Simulation summary

| formula | space group | case | theory | remark | result | experiment |
|---|---|---|---|---|---|---|
| ordered NiSi0.125Ge0.875 | Pm | +0.8% (001) biaxial strain | PBEsol | doubtful: the average over energy may be far from the value at the Fermi level itself, and can even change the other way | density of states N(E) averaged over approximately E_F ± 0.4 eV 0.295 states/eV per atom | - |
| AlAuSe2 | Pmn21 | uniaxial ε_[100] = +2.4%, ε_⊥ = 0 | LDA | - | hole eff. mass (directional harmonic avg.) 0.238 mₑ | - |
| Ca2NI | R-3m | -2% uniaxial strain along [11-20] | CHGNet 0.3.0 (machine-learned potential) | - | total energy per atom referenced to zero strain 2.285 meV per atom; σ_uniaxial (tensile > 0) -1.582 GPa | - |
| Pb3F5I | Cmc21 | under an applied pressure of 3 GPa | LDA | - | cell volume per atom 17.7 A^3/atom | - |
| Cu7InO4 | P2/m | uniaxial ε_[001] = +3%, ε_⊥ = 0 | SevenNet-0+D3(BJ) (machine-learned potential) | doubtful: it relaxed to a cell whose proportions differ from the given one's by over 8% | total energy per atom referenced to zero strain 6.861 meV per atom; σ_uniaxial (tensile > 0) 5.331 GPa | - |
| GaIn2As3 | P3m1 | - | PET-OMat-S (machine-learned potential) | - | formation energy from the elements -0.24 eV per atom | - |
| TaW2N3 | P-6m2 | - | PBE | - | mass density 15.48 g/cm^3; mean nearest-neighbour (NN) spacing 2.212 Å; lattice constant a 2.903 Å; cell length c 8.685 Å; mean distance d_avg of the 6 nearest atoms from the Ta site 2.225 Å | - |
| cubic BaZrO3 | Pm-3m | - | vdW-DF2 | - | cell volume per atom 16.0 A^3/atom | volume = 14.73 Å³/atom (diffraction) |
| double perovskite RuYbBa2O6 | - | - | PBEsol | doubtful: the smearing may have much effect on the result; 4f moments left out | largest local magnetic moment (spin contribution) 1.849 μB | ordered moment = 2.57 μB (for Ru, 10 K, neutron powder diffraction) |
| PtIr2TiSi4 | Pm | [010] axis strained uniaxially by -3% | r2SCAN | - | lattice constant a 5.811 Å; b lattice parameter 3.573 Å; cell length c 6.116 Å; mass density 10.07 g/cm^3; mean nearest-neighbour (NN) spacing 2.412 Å; smallest first-neighbour distance of titanium 2.582 Å | - |
| SnTi2Ba3O9 | Cmmm | strained +2.25% in shear between [010] and [100] | PBE+U | - | calculated minimum direct band gap 2.708 eV | - |
| ordered ZnS0.5Se0.5 | Pmn21 | -0.8% (010) biaxial strain | PET-OMAD-S (machine-learned potential) | - | total energy per atom referenced to zero strain 1.042 meV per atom; average of the two in-plane principal stresses (tension taken as positive) -1.012 GPa | - |
| rubidium aluminate | Fd-3m | - | PBEsol | doubtful | hole eff. mass (directional harmonic avg.) 1.719 mₑ | - |
| GeSSe | - | freestanding sheet | PBE | doubtful: the gap is so narrow that the bands may be crossed or inverted | calculated minimum direct band gap 0.700 eV | - |
| Cu2Au | P-3m1 | [0001] axis strained uniaxially by -2% | revPBE | - | cell volume per atom 14.7 A^3/atom | - |
| Cd5S4Te | R3m | - | PET-MAD-S 1.6 (machine-learned potential) | - | formation energy from the elements -0.75 eV per atom | - |
| SnPF | P-6m2 | - | PBEsol | - | mass density 5.845 g/cm^3; mean nearest-neighbour (NN) spacing 2.576 Å; lattice constant a 4.191 Å; cell length c 3.150 Å; mean distance d_avg of the 14 nearest atoms from the P site 2.925 Å | - |
| Sc2Ca2CAs2 | P-6m2 | - | PBEsol | - | lowest optical phonon frequency at Γ (imaginary shown as negative) 77.15 cm⁻¹ | - |
| cubic perovskite MoBaO3 | - | +3% (110) biaxial strain | PBEsol | - | lowest optical phonon frequency at Γ (imaginary shown as negative) 107.3 cm⁻¹ | - |
| SbTe4 | P4/mcc | in the unit cell of NbTe4 | TPSS | doubtful | density of states N(E) averaged over approximately E_F ± 0.2 eV 0.729 states/eV per atom | - |
| CuAu-ordered GaP0.5As0.5 | P-4m2 | in the unit cell of Al2PAs | LDA | - | polycrystalline shear modulus in the Voigt-Reuss-Hill approximation 50.44 GPa; Young's modulus E in the Hill approximation 124.4 GPa; c11 154.0 GPa; c12 25.58 GPa; c13 53.93 GPa | - |
| Cu5Mo2Ti3 | P3m1 | under an applied pressure of 15 GPa | AM05 | - | density of states N(E) averaged over approximately E_F ± 0.2 eV 0.889 states/eV per atom | - |
| HgPbTe2 | P3m1 | - | LDA | - | formation energy from the elements -0.09 eV per atom | - |
| ordered Mg0.5Zn0.5O | R-3m | - | SCAN | - | calculated minimum direct band gap 3.634 eV | Mg0.5Zn0.5O (alloy, P63mc): band gap = 4.5 eV (film) |
| Ge2BiSb3Te8 | Cm | -1.6% uniaxial strain along [100] | PBEsol | - | cell volume per atom 31.6 A^3/atom | - |
| SnSiC2 | R3m | - | r2SCAN | without LO-TO splitting | top zone-centre optical mode 874 cm⁻¹ | - |
| Cu3NaS2 | C2/m | - | PBEsol | - | mass density 4.837 g/cm^3; mean nearest-neighbour (NN) spacing 2.347 Å; lattice constant a 14.32 Å; b lattice parameter 3.779 Å; conventional unit-cell parameter β 118.6 degrees; mean distance d_avg of the 17 nearest atoms from the Na site 3.322 Å | - |
| InNiZr2Li | Cmmm | -1% (001) biaxial strain | PBE | - | density of states N(E) averaged over approximately E_F ± 0.2 eV 0.842 states/eV per atom; total energy per atom referenced to zero strain 1.003 meV per atom; average of the two in-plane principal stresses (tension taken as positive) -0.818 GPa | - |
| germanium oxide | P43212 | - | PBE+D3(BJ) | - | cell volume per atom 14.6 A^3/atom | GeO2 (P42/mnm): volume = 9.26 Å³/atom (diffraction) |
| ordered Sn0.125Si0.875C | Cm | strained +3% in shear between [001] and [010] | PBEsol | - | hole eff. mass (directional harmonic avg.) 0.695 mₑ; total energy per atom referenced to zero strain 5.114 meV per atom; σ_shear 4.975 GPa | - |
| BaTiTe3 | P63/mmc | +2% biaxial strain in the (0001) plane, other dimensions held | r2SCAN | - | density of states N(E) averaged over approximately E_F ± 0.2 eV 0.373 states/eV per atom; total energy per atom referenced to zero strain 5.974 meV per atom; average of the two in-plane principal stresses (tension taken as positive) 1.451 GPa | - |
| Sn3SSe2 | Immm | in the unit cell of Pb3SSe2 | r2SCAN | - | mean nearest-neighbour (NN) spacing 3.028 Å; mean distance d_avg of the 6 nearest atoms from the Sn site 3.056 Å | - |